First-principles data

At the DFT (r2SCAN) level, Sc4PAs3 (space group Cmmm) (+3% uniaxial strain along [010], other dimensions held) shows a calculated band gap of 0.00 eV.
At the HISS level, monoclinic ordered InP$_{0.6}$As$_{0.4}$ (space group C2) shows a calculated band gap of 1.43 eV. Experimentally, InP0.6As0.4 (alloy, F-43m) has a band gap of 0.93 eV (film, 4 K, photoluminescence).
According to DFT (r2SCAN), tetragonal Sr$_{5}$Mg (space group P4/mmm) has a calculated band gap of 0.00 eV.
According to DFT (r2SCAN), tetragonal SrSn$_{2}$S$_{3}$ (space group I4/mmm) (remark: doubtful) has a calculated band gap of 0.40 eV.
According to HSEsol, monoclinic Fe$_{2}$Sb$_{2}$O$_{7}$ (space group C2/m) (remark: not the ground state) has a calculated band gap of 0.00 eV.
At the HSE12 level, IrRhPt10 (space group C2/m) (+4.5% biaxial strain in the (001) plane) shows a calculated band gap of 0.00 eV.
At the hybrid DFT (HSE06) level, cubic Sr$_{3}$ZnO (space group Pm-3m) (lattice fixed to that of Ca$_{3}$ZnO) shows a calculated band gap of 0.00 eV.
At the HISS+SOC level, tetragonal Cu$_{3}$AuZn$_{4}$ (space group P4/mmm) (lattice fixed to that of Pt$_{3}$AuZn$_{4}$) shows a calculated band gap of 0.00 eV.
At the B3LYP level, tetragonal Zn$_{3}$SSe$_{2}$ (space group I-4m2) (+1.6% isotropic strain within the (001) plane) shows a calculated band gap of 2.80 eV.
At the hybrid DFT (HSE06) level, scheelite lutetium orthovanadate (+2.4% biaxial (110) strain at constant perpendicular cell length) shows a calculated band gap of 4.10 eV. Measurements on unstrained LuVO4 (I41/amd) find a band gap of 3.76 eV (optical absorption).
According to r2SCAN+SOC, trigonal ZrTa$_{2}$Rh$_{9}$ (space group P-3m1) (uniaxial [11-20] strain of +2%) has a calculated band gap of 0.00 eV.
According to DFT-PBEsol, tetragonal ordered Ba$_{3}$In$_{0.5}$Ga$_{0.5}$O$_{5}$ (space group I-42m) has a calculated band gap of 0.00 eV.
According to hybrid DFT (HSE06), monoclinic Cd$_{2}$HgSe$_{3}$ (space group Cc) (-1.5% isotropic strain within the (001) plane) has a calculated band gap of 0.93 eV.
According to DFT-PBEsol, trigonal Sr$_{3}$SSe$_{2}$ (space group P-3m1) has a calculated band gap of 2.06 eV.
At the HSE06+D3 level, orthorhombic SiH$_{3}$I (space group Pmn2$_{1}$) (lattice fixed to that of SiH$_{3}$Br) shows a calculated band gap of 4.69 eV.
According to hybrid DFT (HSE06), orthorhombic ScMg$_{2}$ (space group Cmcm) has a calculated band gap of 0.00 eV.